DFT results

L12 Pd<sub>3</sub>Sn (Pm-3m) / BEEF-vdW / cell parameter a: 4.073 Å [observed: a = 3.974 Å (polycrystal, powder XRD)]
Tl<sub>2</sub>Hg<sub>3</sub>Se<sub>4</sub> (C2/c) / optB86b-vdW / formation energy from the elements: -0.24 eV atom⁻¹
rock-salt LiCl / PBE0 / TO(Γ) frequency: 177 cm-1 [observed: zone-centre TO phonon 191 cm⁻¹ (table mostly at 300 K)]
triphylite (LiFePO<sub>4</sub>) / B3LYP / volume per atom: 10.6 Å^3/atom [observed: volume 10.39 Å³/atom (293 K, diffraction)]
Heusler Ni2HfAl (Fm-3m) / B3LYP / spin magnetic moment μ<sub>S</sub> on the nickel atom: 0.00 μB
Ba<sub>2</sub>GdInTe<sub>5</sub> (Cmc2<sub>1</sub>) / vdW-DF3-opt2 / cell parameter a: 4.557 Å / b-axis lattice constant: 20.147 Å / unit-cell edge length c: 14.069 Å [observed: a = 4.501, b = 20.064, c = 14.078 Å (153 K, diffraction, on the paper's own axes)]
half-Heusler YNiSb, at the r²SCAN equilibrium geometry / PBEsol-1/2 / calculated band gap E<sub>g</sub>: 0.56 eV
Y5Pb3 (P63/mcm) / revTPSS / cell parameter a: 9.003 Å / unit-cell edge length c: 6.581 Å
jeppeite (K2Ti6O13) (C2/m) / DFT (LDA) / cell parameter a: 15.327 Å / b-axis lattice constant: 3.743 Å / unit-cell edge length c: 9.022 Å / ∠(a, c): 99.38 deg
γ(H)-Bi<sub>2</sub>MoO<sub>6</sub> / hybrid DFT (HSE06) / formation energy from the elements: -1.55 eV atom⁻¹
orthoferrite YFeO<sub>3</sub> / HSEsol (remark: the highest of several in any direction) / Γ-point LO phonon wavenumber: 681 cm-1
η-TiNi<sub>3</sub> (P6<sub>3</sub>/mmc) / AM05 / C<sub>33</sub>: 405 GPa / C<sub>44</sub>: 95.1 GPa / C<sub>66</sub>: 114 GPa
InPS<sub>4</sub> (I-4) / r2SCAN0 / volume per atom: 24.7 Å^3/atom [observed: volume 23.87 Å³/atom (diffraction)]
CsHoZnTe3 (Cmcm), on the r2SCAN+rVV10 structure / G0W0@HSE06 (remark: 4f levels left out) / calculated smallest valence-to-conduction band separation at the same k-point: 2.83 eV [observed: band gap 2.12 eV (orthorhombic, approximate)]
KAg<sub>2</sub>SbS<sub>3</sub> (P-1), at the r²SCAN equilibrium geometry / DD-r2SCANH with spin-orbit coupling / calculated band gap E<sub>g</sub>: 2.96 eV
LiLuF<sub>4</sub> (I4<sub>1</sub>/a) / optB86b-vdW / volume per atom: 11.6 Å^3/atom
hexagonal La<sub>2</sub>O<sub>2</sub>S (P-3m1) / optB86b-vdW / cell parameter a: 4.039 Å / unit-cell edge length c: 6.919 Å [observed: a = 4.04, c = 6.89 Å (Ce2O2S type)]
sodium bromate (NaBrO₃) (P2₁3) / optB88-vdW / volume per atom: 14.9 Å^3/atom [observed: volume 15.09 Å³/atom (diffraction)]
KH<sub>3</sub>Se<sub>2</sub>O<sub>6</sub> (Pbcn) / DFT (r2SCAN) / cell parameter a: 16.126 Å / b-axis lattice constant: 6.230 Å / unit-cell edge length c: 6.333 Å
sphalerite (ZnS) / PBE+D3 / modulus of elasticity in shear (isotropic): 33.3 GPa / aggregate Young's modulus: 87.2 GPa / polycrystalline Poisson's ratio ν: 0.310 / C<sub>11</sub>: 103 GPa / C<sub>12</sub>: 63.3 GPa / C<sub>13</sub>: 63.3 GPa [observed: shear modulus 31.5 GPa (sphalerite, 298 K, isotropic average), Young's modulus 74.5 GPa (Cleartran), Poisson's ratio 0.29 (sphalerite, CVD material), C11 107.9 GPa (cubic, single crystal, 298 K), C12 64.8 GPa (cubic (-43m), single crystal)]
fluorite TbO<sub>2</sub> (Fm-3m), valence configuration includes 4f / LDA+U (remark: in its own antiferromagnetic order) / total magnetic moment per atom: 0.00 μ_B/atom
Ruddlesden-Popper Sr2TiO4 (I4/mmm) / DFT (r2SCAN) / volume per atom: 13.6 Å^3/atom [observed: volume 13.58 Å³/atom (diffraction)]
Ca<sub>3</sub>Al<sub>2</sub>Si<sub>3</sub>O<sub>12</sub> (Ia-3d) / PBE0 / calculated band gap E<sub>g</sub>: 7.82 eV
BiCuOSe (P4/nmm) / HSEsol / C<sub>33</sub>: 116 GPa / C<sub>44</sub>: 39.3 GPa / C<sub>66</sub>: 53.1 GPa